Simulation summary

formula & symmetry & system & measured & method & remark & result \\
\hline
triclinic Al$_{3}$As$_{4}$Ga$_{3}$P$_{2}$ & P1 & - & - & GFN1-xTB (tight binding) & - & longitudinal wave velocity of the polycrystalline aggregate 5.153 km s⁻¹; polycrystalline transverse sound velocity 2.825 km s⁻¹; θ$_{D}$ from the mean sound velocity 332.8 K \\
tetragonal AlNaSi & P4/nmm & Ge incorporated on the Al sublattice (GeAl), 1 in 8 & - & PBE & doubtful: it includes the strain energy of another functional's geometry & substitution energy 0.65 eV \\
orthorhombic MnSi$_{2}$W (010) & Amm2 & 9.0 Å film & - & PBEsol & doubtful & work function φ 4.70 eV \\
monoclinic C$_{5}$Si$_{4}$Sn & Cm & N incorporated on the C sublattice (NC) (site 5 of 5), 1 in 15 & - & PW91 & - & computed widest DOS gap near the Fermi level E$_{F}$ 0.995 eV; computed gap between the highest occupied and lowest unoccupied levels 0.000 eV \\
SbVSe4 & P-6m2 & Sn substituting for V, under +2% of biaxial strain in the (0001) plane (on the ordered crystal's own axes), 1 in 4 & - & rev-vdW-DF2 & - & lattice parameter a 3.538 Å; c lattice constant 13.05 Å; ⟨d$_{NN}$⟩ (dopant site, 6-fold coordination) 2.751 Å; ΔV$_{atom}$/V$_{atom}$ 0.618 % \\
trigonal Hf$_{3}$S$_{5}$Se$_{3}$Ti & P3m1 & Nb incorporated on the Ti sublattice (NbTi), 1 in 4 & - & PBE+D3(BJ) & - & substitution energy 1.00 eV \\
BiSbSe3 & R3m & - & - & LDA & - & mean atomic volume 26.3 Å³ per atom \\
epsilon-indium(II) selenide & P$\bar{6}$m2 & two-dimensional structure, 2 layers & InSe (layered, R3m): electron affinity 4.45 eV (few layers) & PBE+D3(BJ) & - & EA 4.61 eV \\
orthorhombic NbO$_{8}$Ti$_{2}$W & Cmmm & neutral O-site vacancy (VO) (next to 1 Nb and 2 Ti), 24-atom cell, from the pure elements & - & PBE & doubtful: it includes the strain energy of another functional's geometry & energy of formation 5.89 eV \\
InGa2As2Sb & P3m1 & (11-20) surface, 8.5 Å film & - & r2SCAN & - & ionisation energy 4.99 eV \\
tetragonal O$_{6}$RuSr$_{2}$Zr & I4/m & - & - & PBE & doubtful: it includes the strain energy of another functional's geometry & formation energy -2.56 eV atom⁻¹ \\
monoclinic GePdPtSi & Pm & - & - & PET-OMat-S (machine-learned potential) & - & K$_{0}$ 140 GPa \\